Simulation summary

Formula & Symmetry & System & Functional & Remark & Result & measured \\
\hline
La$_3$Ni$_4$Ga$_2$ & C2/m, no. 12 & (100)-plane biaxial strain: -0.8% & r²SCAN & - & a 10.37 Å; lattice constant b 4.184 Å; unit cell dimension c 8.144 Å; D$_{calc}$ 7.506 g/cm3; mean nearest-neighbour distance 2.585 Å; shortest Ni nearest-neighbour distance 2.420 Å & - \\
Zr$_3$AlN & Cmcm, no. 63 & +3% [010] uniaxial strain & LDA & - & V/N 16.9 Å^3/atom & - \\
LuTeSe2O & P4/nmm & - & LDA & - & average DOS within approximately ±0.2 eV of the Fermi level 0.152 states/eV per atom & - \\
Cu$_2$In$_5$ & C2/m, no. 12 & - & SevenNet-0 (machine-learned potential) & doubtful: it relaxed to a cell whose proportions differ from the given one's by over 8% & V/N 22.3 Å^3/atom & - \\
Mo$_2$IrO$_6$ & P$\bar{3}$m1, no. 164 & 2.5 GPa & r²SCAN+SOC & not the ground state & net magnetic moment μ 0.43 μ_B/atom & - \\
YTaGe & P4/nmm, no. 129 & - & AM05 & doubtful: the average over energy may be far from the value at the Fermi level itself, and can even change the other way & average DOS within approximately ±0.2 eV of the Fermi level 0.987 states/eV per atom & - \\
MoPt$_5$ & P$\bar{6}$2m, no. 189 & - & HSE & - & average DOS within approximately ±0.2 eV of the Fermi level 0.818 states/eV per atom & - \\
B2 FeAl & - & (111)-plane biaxial strain: +1.6% & SevenNet-l3i5 (machine-learned potential) & - & V/N 12.1 Å^3/atom & unstrained FeAl (Pm-3m): volume 12.32 Å³/atom (diffraction) \\
PdAgBr6 & C2/m & +1.5% biaxial strain in the (001) plane, other dimensions held & r²SCAN+D3(BJ) & - & average DOS within approximately ±0.2 eV of the Fermi level 0.361 states/eV per atom; energy relative to the unstrained structure 1.090 meV per atom; average in-plane stress (σ$_{xx}$ + σ$_{yy}$)/2 (tensile > 0) 0.435 GPa & - \\
MnP-type RhAs & - & +1.6% [001] uniaxial strain & WC & - & average DOS within approximately ±0.2 eV of the Fermi level 0.497 states/eV per atom & - \\
CV$_2$ & P$\bar{3}$m1, no. 164 & (11$\bar{2}$0)-plane biaxial strain: -1% & r²SCAN & doubtful: the average over energy may be far from the value at the Fermi level itself, and can even change the other way & average DOS within approximately ±0.2 eV of the Fermi level 0.415 states/eV per atom & - \\
Au$_3$Cu & P6$_3$/mmc, no. 194 & - & HSE & - & E$_{form}$ -0.04 eV per atom & Au3Cu (phase not stated): formation enthalpy -16.1 kJ/mol (298 K) \\
WMoP2Sb2 & Cm, No. 8 & +2.4% biaxial strain in the (001) plane & r²SCAN & - & V/N 18.5 Å^3/atom & - \\
MoCo$_2$NiSi$_5$ & Cm, no. 8 & +1% [001] uniaxial strain & LDA & - & average DOS within approximately ±0.2 eV of the Fermi level 0.167 states/eV per atom & - \\
TaCu2Al & P4/mmm & - & HSE & - & bulk modulus 154 GPa & - \\
La2Ir4GeSi3 & P-4m2 & - & GGA-PBEsol & - & V/N 17.5 Å^3/atom & - \\
Hf2SnS5Se & P3m1 & -3% biaxial strain in the (0001) plane & rev-vdW-DF2 & - & V/N 21.8 Å^3/atom & - \\
MnSn$_2$ & I4/mcm, no. 140 & +0.8% [001] uniaxial strain & GGA-PBEsol & - & a 6.494 Å; unit cell dimension c 5.361 Å; D$_{calc}$ 8.589 g/cm3; mean nearest-neighbour distance 2.741 Å; shortest Sn nearest-neighbour distance 2.772 Å; longest Sn bond length in the first coordination shell 3.431 Å & unstrained MnSn2 (I4/mcm): a = 6.644, c = 5.421 Å (157 K, diffraction) \\
TiRuRhAl & F$\bar{4}$3m, no. 216 & (110) in-plane biaxial strain of +2.4%, no out-of-plane cell relaxation & r²SCAN & - & average DOS within approximately ±0.2 eV of the Fermi level 0.059 states/eV per atom; energy relative to the unstrained structure 23.95 meV per atom; average in-plane stress (σ$_{xx}$ + σ$_{yy}$)/2 (tensile > 0) 11.36 GPa & - \\
SmMnGe & P4/nmm & - & PET-OMat-S (machine-learned potential) & - & elastic constant C$_{44}$ 39.20 GPa; Poisson's ratio (Voigt–Reuss–Hill average) 0.262; polycrystalline P-wave velocity 4.120 km s⁻¹; transverse sound velocity v$_t$ of the polycrystalline aggregate 2.341 km s⁻¹; Debye temperature from elastic constants 285.4 K & - \\
Co$_{10}$CuNi & Cm, no. 8 & - & PET-OMat-S (machine-learned potential) & - & E$_{form}$ 0.03 eV per atom & - \\
NaHSe & Cc & - & GGA-PBEsol & - & calculated direct band gap 2.528 eV & - \\
Sr$_3$Mg$_2$Ag$_2$As$_4$ & P$\bar{3}$m1, no. 164 & - & BEEF-vdW & doubtful: the gap is so narrow that the bands may be crossed or inverted & calculated energy gap 0.03 eV & - \\
SrMgSn$_2$O$_6$ & R3, no. 146 & - & MACE-MPA-0 (machine-learned potential) & - & V/N 13.2 Å^3/atom & - \\